Computed values

MACE-MPA-0 (machine-learned potential) run on Cr4Fe (C2/m, no. 12) finished: formation energy = 0.08 eV per atom
WC run on TiTa5Nb2 (I4/mmm, no. 139), neutral Nb-on-Ta antisite (next to 8 Ta), supercell of 32 atoms finished: density of states within about 0.4 eV of the Fermi level = 1.436 states/eV per atom
AM05 run on ordered K0.5Rb0.5AgO2 (Amm2, no. 38) (remark: doubtful) finished: hole mass (harmonic mean over directions) = 2.563 m_e
HSE06 hybrid DFT run on Fe4ZnGa (C2/m, no. 12), (100) surface plane, film 3.5 angstroms in thickness finished: net magnetic moment = 2.17 μB per atom
PET-OMat-S+D3(BJ) (machine-learned potential) run on ordered In0.4Ga0.6P0.4Sb0.6 (Cm, no. 8) (remark: without LO-TO splitting) finished: highest zone-center phonon frequency = 343 cm⁻¹
HSE06 hybrid DFT run on ZrTi2GeO8 (Cmm2, no. 35) finished: formation energy = -2.86 eV per atom
optPBE-vdW run on Fr2HgF2Cl2 (I4/mmm), (100) surface, 9.9 Å film finished: ionization potential = 5.64 eV
optB86b-vdW run on germanium phosphide (R-3m, no. 166), 2D slab, 4 layers thick (remark: doubtful: the gap is so narrow that the bands may be crossed or inverted) finished: calculated smallest direct gap = 1.111 eV [observed: bulk GeP (C2/m): band gap = 0.9 eV]
DFT (PBEsol) run on YNiGa2 (Cmcm, no. 63), (001) surface plane, film 9.9 angstroms in thickness finished: calculated band gap = 0.00 eV
DFT (PBEsol) run on In12SnBi3 (P4/mmm, no. 123), neutral Sn-on-Bi antisite (site 1 of 2), supercell of 32 atoms finished: mean outward shift of the defect site's first shell of neighbours = -0.035 Å, largest shift of a host atom = 0.060 Å
r2SCAN meta-GGA run on CuZnRhO4 (Imma), neutral Zn vacancy, 28-atom cell, from the pure elements finished: formation energy = 3.98 eV
DFT (PBEsol) run on TiSnS4 (P21/c, no. 14) finished: formation energy = -0.70 eV per atom
HSE06 hybrid DFT run on TaIrCo4 (F-43m, no. 216), substitutional Zn on the Co site, 1 out of 16 (remark: doubtful: it includes the strain energy of another functional's geometry) finished: substitution energy = -0.48 eV
HSE03 run on Pd4Ag (R-3m, no. 166), neutral Pd vacancy defect (next to 12 Pd), supercell of 35 atoms finished: density of states within about 0.4 eV of the Fermi level = 1.018 states/eV per atom
r2SCAN meta-GGA run on Ta2VFe3 (P63/mmc), (10-10) surface, 8.4 Å film (remark: doubtful: it includes the strain energy of another functional's geometry) finished: surface energy = 3.01 J/m²
HSE06 hybrid DFT run on HfMnIr2 (Fm-3m, no. 225), (110) surface plane, film 6.7 angstroms in thickness (remark: doubtful: it includes the strain energy of another functional's geometry) finished: surface energy = 2.33 J/m²